Ti2Si3C5 (No. 156), in the unit cell of Hf2Si3C5 by DFT (PBEsol) -> calculated band gap 1.0 eV
Bi2STe2, 2D sheet by DFT (PBEsol) -> calculated band gap 1.1 eV
MoZrCN (No. 156), under +3% shear between [0001] and [11-20] by DFT (PBEsol) -> calculated band gap 0.0 eV
AuTe2Cl (Cmcm), at 2 GPa by WC -> calculated band gap 0.0 eV
AlWMo (Imm2), at 16 GPa by SCAN -> calculated band gap 0.0 eV
Zn4PbS5 (No. 119), in the unit cell of CdZn4S5 by B3LYP -> calculated band gap 2.4 eV
FeRuTa2 (No. 123), in the unit cell of V2RuFe by DFT (PBE) -> calculated band gap 0.0 eV
GaTe, 2D sheet by hybrid DFT (HSE06) -> calculated band gap 2.3 eV
HgZnS2 (P63mc), +2.4% uniaxial strain along [11-20] by DFT (r2SCAN) -> calculated band gap 0.8 eV
KInSe2 (I-42d), +2% biaxial strain in the (001) plane by HSE06@PBE -> calculated band gap 2.0 eV [observed: KInSe2 (C2/c): optical gap 2.71 eV (at an unstated temperature, from a Tauc plot of absorption, on a film)]
PbSn4GeSe6 (No. 12) by DFT (PBEsol) -> calculated band gap 0.0 eV
TiTa2Mo2Se10 (No. 156) by RPBE -> calculated band gap 0.0 eV
3R-InCuO2, +1.6% equibiaxial strain in (10-10) by PBE+D3 (remark: doubtful: the gap is so narrow that the bands may be crossed or inverted) -> calculated band gap 0.1 eV
ordered WNbSe3.5Te0.5 (No. 6), +3% equibiaxial strain in (001) by PBE+D3(BJ) -> calculated band gap 0.0 eV
Sb2Sr2ZnFe2O8 (I4/mmm) by r2SCAN+rVV10 -> calculated band gap 0.0 eV
Ni2GeSi (Pmc21), -1.5% uniaxial strain along [010] by DFT (PBE) -> calculated band gap 0.0 eV